Hf$_{2}$MnNi$_{9}$ (space group P4/mmm) | GGA-PBEsol | unit-cell parameter a 3.638 angstrom | unit-cell edge length c 10.80 angstrom
AgHg2AlTe4 (space group I-42m), Pt substituting for Ag, 1 in 4 | r²SCAN | unit-cell parameter a 6.500 angstrom | unit-cell edge length c 12.38 angstrom | ⟨d⟩ from the doped site to its 4 NNs 2.645 angstrom | ΔV$_{atom}$/V$_{atom}$ -1.126 %
bcc Au, substitutional cobalt (CoAu), 6.25% Co substitution | r²SCAN | unit-cell parameter a 3.260 angstrom | ⟨d⟩ from the doped site to its 8 NNs 2.756 angstrom | ΔV$_{atom}$/V$_{atom}$ -1.762 %
Hg3ZnS2Se2 (space group Pmm2), I substituting for S (next to 4 Hg), 1 in 8 | r²SCAN | unit-cell parameter a 4.178 angstrom | b-axis length 8.515 angstrom | unit-cell edge length c 6.018 angstrom | ⟨d⟩ from the doped site to its 4 NNs 3.078 angstrom | ΔV$_{atom}$/V$_{atom}$ 3.344 %
Sc4Rh2PtGa (space group R-3m) | r²SCAN | unit-cell parameter a 4.608 angstrom | unit-cell edge length c 22.71 angstrom
In$_{15}$HgP$_{8}$As$_{8}$ (space group P1) | r²SCAN | unit-cell parameter a 8.454 angstrom | b-axis length 8.482 angstrom | unit-cell edge length c 12.78 angstrom
HgZn$_{2}$SeTe$_{2}$ (space group Pm), cadmium substituting for zinc (CdZn) (site 4 of 4), 12.5% Cd substitution | HSE06 | unit-cell parameter a 7.579 angstrom | b-axis length 4.371 angstrom | unit-cell edge length c 10.68 angstrom | ⟨d⟩ from the doped site to its 4 NNs 2.781 angstrom | ΔV$_{atom}$/V$_{atom}$ 1.657 %
CuSiO$_{3}$ (space group Pmma) | HSE06+D3 (remark: not the ground state) | unit-cell parameter a 8.861 angstrom | b-axis length 2.831 angstrom | unit-cell edge length c 4.668 angstrom [observed: a = 8.774, b = 2.833, c = 4.636 Å (orthorhombic, CuGeO3 type, powder, standard setting, X-ray diffraction, on the paper's own axes)]